compound; symmetry; system; lab value; functional; remark; result
GeBi2Ga2Te7; P3m1; at 3 GPa; -; r²SCAN+rVV10; -; volume 28 Å³ per atom
tetragonal PbVO3; -; ferromagnetically ordered; -; SCAN; doubtful: it includes the strain energy of another functional's geometry; formation energy -2.2 eV per atom
diamond-cubic Ge; Fd-3m; at 3 GPa; -; HSE06; doubtful: the step to a band edge, which was taken from another method's bands, may not hold here; theoretical smallest direct gap 0.849 eV
cupric sulfide; Fm-3m, No. 225; -; CuS (P63/mmc): volume = 16.97 Å³/atom (diffraction); PET-OMat-S (machine-learned potential); -; volume 14 Å³ per atom
Y3AlN4; P-43m, No. 215; -; -; GW (G0W0@PBE); -; theoretical smallest direct gap 1.525 eV
PtPdSe4; P21/c, No. 14; -; -; rev-vdW-DF2; -; "lattice constant a 5.788 Å; lattice constant b 5.924 Å; lattice constant c 7.794 Å; density 7.673 g/cm³; mean distance to the nearest neighbour 2.448 Å; β of the conventional cell 90.58 °"
BeAl; P-6m2; at 2 GPa; -; LDA; -; "density of states within about 0.2 eV of the Fermi level 0.392 states/eV per atom; mean Fermi velocity 11.32 10⁵ m/s"
tetragonal thallium monosulfide; I4/mcm, No. 140; -; volume = 25.76 Å³/atom (diffraction); LDA; -; volume 24 Å³ per atom
Rh; Fm-3m; -; longitudinal speed of sound = 6.19 km/s, transverse speed of sound = 3465 m/s (polycrystal, 293 K), Debye temperature = 480 K (fcc); GFN1-xTB (tight binding); -; "longitudinal speed of sound in a polycrystal 5.060 km/s; transverse speed of sound in a polycrystal 2.669 km/s; elastic Debye temperature 366.6 K"
Zn2Ta2O7; Fd-3m, No. 227; -; -; RPBE; -; hole mass (harmonic mean over directions) 1.323 m_e
SnSiO4; Cmmm, No. 65; -4.5% isotropic strain within the (100) plane; -; rigid-ion Morse (force field); without LO-TO splitting; highest zone-center phonon frequency 1038 cm⁻¹
W2VN3; C2/m, No. 12; -; -; PBEsol; -; net magnetic moment 0.0 μB per atom
Hf2Rh; I4/mcm, No. 140; -; -; LDA; -; density of states within about 0.2 eV of the Fermi level 1.196 states/eV per atom
Ga5InAs6; P3m1, No. 156; -; -; rev-vdW-DF2; -; theoretical band gap 0.0 eV
indium(III) antimonide; P4/nmm, No. 129; using the InBi cell parameters; -; PBE+D3(BJ); -; "mean distance to the nearest neighbour 3.051 Å; mean distance from the Sb site to its 4 nearest neighbours 3.051 Å"
AlBN2; R3m, No. 160; +2% isotropic strain within the (0001) plane; -; PET-OMat-S (machine-learned potential); -; volume 9 Å³ per atom
Li3N; P6/mmm; +1.5% biaxial strain in the (10-10) plane; -; PET-MAD-S 1.6 (machine-learned potential); -; "energy relative to the unstrained cell 2.015 meV/atom; mean in-plane stress, positive in tension 1.949 GPa"
SnGeSe2; P4mm, No. 99; -; -; r²SCAN+rVV10; -; "density 5.576 g/cm³; mean distance to the nearest neighbour 2.724 Å; lattice constant a 4.964 Å; lattice constant c 4.222 Å; mean distance from the Se site to its 4 nearest neighbours 2.761 Å"
LiCu3; I4/mmm, No. 139; -; -; PBE+D3(BJ); -; volume 11 Å³ per atom
HfPtSi; F-43m, No. 216; using the HfNiSi cell parameters; -; PBEsol; -; "mean distance to the nearest neighbour 2.477 Å; mean distance from the Pt site to its 8 nearest neighbours 2.477 Å"
SnGeTeSe; Cm, No. 8; -; -; PBE; -; "lattice constant a 7.710 Å; lattice constant b 4.250 Å; lattice constant c 14.14 Å; density 5.817 g/cm³; mean distance to the nearest neighbour 2.808 Å; β of the conventional cell 101.4 °"
CoPd; R-3m, No. 166; +1.5% isotropic strain within the (10-10) plane; -; PBEsol; -; volume 13 Å³ per atom
InBSb2; P-4m2, No. 115; +1.5% [001] uniaxial strain; -; PET-OMat-S (machine-learned potential); -; "energy relative to the unstrained cell 0.546 meV/atom; uniaxial stress, positive in tension 0.581 GPa"
KZnP; P63/mmc, No. 194; +1% isotropic strain within the (0001) plane; unstrained KZnP (P63/mmc): volume = 24.48 Å³/atom (diffraction); r²SCAN; -; volume 24 Å³ per atom